Simulation summary

crystal & symmetry & system & theory & remark & result & measured \\
\hline
AuIn$_2$Sn$_2$Sb & R3m, No. 160 & +2.4% (0001) biaxial strain & r2SCAN & - & DOS within ~0.2 eV of E$_F$ 0.435 states/eV per atom; ⟨σ$_∥$⟩ (tension positive) 1.256 GPa & - \\
SrFeO2 & P4/mmm & - & PBEsol & - & DOS within ~0.2 eV of E$_F$ 0.460 states/eV per atom; mean magnitude of the group velocity on the Fermi surface 3.621 10⁵ m/s; spin polarization P close to the Fermi level -61.42 %; maximum site-projected spin moment 2.554 μB & ordered moment 3.6 μB (for Fe, 10 K, neutron powder diffraction) \\
RbHgSe & Cmcm & - & PBE & - & DOS within ~0.2 eV of E$_F$ 1.162 states/eV per atom & - \\
PtNi$_3$SiGe$_3$ & Pm, No. 6 & +0.8% (001) biaxial strain & PBE & - & DOS within ~0.2 eV of E$_F$ 0.302 states/eV per atom; strain energy E$_s$ 1.282 meV per atom; ⟨σ$_∥$⟩ (tension positive) 1.755 GPa & - \\
Hf$_3$ZrC$_4$ & R-3m, No. 166 & -1.5% uniaxial strain parallel to [0001] & AM05 & - & DOS within ~0.2 eV of E$_F$ 0.144 states/eV per atom & - \\
MoHfCN & I-4m2, No. 119 & - & MS2 & - & DOS within ~0.2 eV of E$_F$ 0.463 states/eV per atom & - \\
SnSi$_4$C$_3$Ge$_2$ & R3m, No. 160 & pressure: 3 GPa & PBEsol & - & DOS within ~0.2 eV of E$_F$ 0.169 states/eV per atom & - \\
NiV2S4 & C2/m & - & optB88-vdW & - & DOS within ~0.2 eV of E$_F$ 0.758 states/eV per atom & - \\
Ti$_4$CdAlC$_2$ & P-6m2, No. 187 & - & r2SCAN & - & DOS within ~0.2 eV of E$_F$ 0.464 states/eV per atom & - \\
TaN & P6$_3$mc, No. 186 & - & rSCAN & - & DOS within ~0.2 eV of E$_F$ 0.192 states/eV per atom & - \\
ScGaAl$_2$P$_4$ & P4/mmm, No. 123 & +3% (001) biaxial strain & r2SCAN & - & DOS within ~0.2 eV of E$_F$ 0.247 states/eV per atom; ⟨σ$_∥$⟩ (tension positive) 5.248 GPa & - \\
B2 RhFe & Pm-3m & - & WC & - & DOS within ~0.2 eV of E$_F$ 0.947 states/eV per atom; mean magnitude of the group velocity on the Fermi surface 3.049 10⁵ m/s; spin polarization P close to the Fermi level -77.93 %; maximum site-projected spin moment 3.208 μB & ordered moment 3.2 μB (CsCl type, for Fe, ferromagnetic phase, neutron diffraction) \\
Pb$_4$GeSn$_3$ & P2, No. 3 & - & LDA & - & DOS within ~0.2 eV of E$_F$ 0.179 states/eV per atom & - \\
TaNbAsP & Imm2, No. 44 & - & WC & - & DOS within ~0.2 eV of E$_F$ 0.177 states/eV per atom & - \\
Hf$_2$SC & P6$_3$/mmc, No. 194 & lattice fixed to that of Nb$_2$SC & PBEsol & - & DOS within ~0.2 eV of E$_F$ 0.159 states/eV per atom & - \\
SnAs & Fm-3m, No. 225 & lattice fixed to that of SnP & r2SCAN & - & DOS within ~0.2 eV of E$_F$ 0.281 states/eV per atom; mean magnitude of the group velocity on the Fermi surface 16.03 10⁵ m/s & - \\
alpha-Mg & - & -0.8% (11-20) biaxial strain & PBE & - & DOS within ~0.2 eV of E$_F$ 0.378 states/eV per atom & - \\
Ge2SbGaTe5 & P3m1 & -1.6% biaxial strain in the (0001) plane & r2SCAN & - & DOS within ~0.2 eV of E$_F$ 0.297 states/eV per atom & - \\
SrTl & Pm-3m, No. 221 & +2.4% biaxial (001) strain at constant perpendicular cell length & r2SCAN & - & DOS within ~0.2 eV of E$_F$ 0.543 states/eV per atom; mean magnitude of the group velocity on the Fermi surface 8.597 10⁵ m/s; strain energy E$_s$ 8.228 meV per atom; ⟨σ$_∥$⟩ (tension positive) 1.518 GPa & - \\
Fe$_3$Co$_5$ & Pmm2, No. 25 & - & WC & - & DOS within ~0.2 eV of E$_F$ 0.886 states/eV per atom; spin polarization P close to the Fermi level -65.34 %; maximum site-projected spin moment 2.744 μB & - \\
TiGe$_2$ & I4/mmm, No. 139 & - & PBE & - & DOS within ~0.2 eV of E$_F$ 0.925 states/eV per atom; mean magnitude of the group velocity on the Fermi surface 4.216 10⁵ m/s; total energy with respect to the Fddd structure 164.7 meV per atom & - \\
Hf6BiSb & P-6m2 & on the lattice of Sc6BiSb & LDA & doubtful: the average over energy may be far from the value at the Fermi level itself, and can even change the other way & DOS within ~0.2 eV of E$_F$ 1.241 states/eV per atom & - \\
InSb & Pmmn, No. 59 & -0.5% (100) biaxial strain & revPBE+D3(BJ) & - & DOS within ~0.2 eV of E$_F$ 0.569 states/eV per atom; mean magnitude of the group velocity on the Fermi surface 8.246 10⁵ m/s; strain energy E$_s$ 0.310 meV per atom; ⟨σ$_∥$⟩ (tension positive) -0.419 GPa & - \\
Fe3Co2Pd & P4/mmm & on the lattice of Fe3Co2Ni & PBEsol & - & DOS within ~0.2 eV of E$_F$ 1.002 states/eV per atom; spin polarization P close to the Fermi level -73.53 %; maximum site-projected spin moment 2.706 μB & - \\
Cu3In4 & I4/mmm & +1.5% biaxial strain in the (100) plane & PBEsol & - & DOS within ~0.2 eV of E$_F$ 0.367 states/eV per atom; strain energy E$_s$ 1.892 meV per atom; ⟨σ$_∥$⟩ (tension positive) 1.183 GPa & - \\
Zn$_3$Au$_3$Si$_2$ & Pmmm, No. 47 & pressure: 8 GPa & revPBE & doubtful: the k-mesh, or the interpolation on it, may be too coarse & DOS within ~0.2 eV of E$_F$ 0.329 states/eV per atom & - \\
Bi2RuAlO6 & I4/m & - & PBEsol & - & DOS within ~0.2 eV of E$_F$ 0.472 states/eV per atom; spin polarization P close to the Fermi level -76.91 %; maximum site-projected spin moment 0.739 μB & - \\
Rh2CuAl2 & P3m1 & - & PBEsol & - & DOS within ~0.2 eV of E$_F$ 0.368 states/eV per atom & - \\
Pd$_2$Co$_2$GeSi & P-6m2, No. 187 & - & LDA & not the ground state & DOS within ~0.2 eV of E$_F$ 0.697 states/eV per atom; spin polarization P close to the Fermi level -17.83 %; maximum site-projected spin moment 0.304 μB & - \\
RhCoAl$_2$ & P4/mmm, No. 123 & - & r2SCAN & - & DOS within ~0.2 eV of E$_F$ 0.252 states/eV per atom; mean magnitude of the group velocity on the Fermi surface 4.992 10⁵ m/s; spin polarization P close to the Fermi level 48.48 %; maximum site-projected spin moment 0.587 μB & - \\
ZrVSi2 & Pmmm & - & PBEsol & - & DOS within ~0.2 eV of E$_F$ 0.778 states/eV per atom; mean magnitude of the group velocity on the Fermi surface 3.650 10⁵ m/s & - \\
HfCoSi & F-43m, No. 216 & - & MS2 & - & DOS within ~0.2 eV of E$_F$ 0.706 states/eV per atom; mean magnitude of the group velocity on the Fermi surface 2.599 10⁵ m/s; spin polarization P close to the Fermi level -89.56 %; maximum site-projected spin moment 0.863 μB & - \\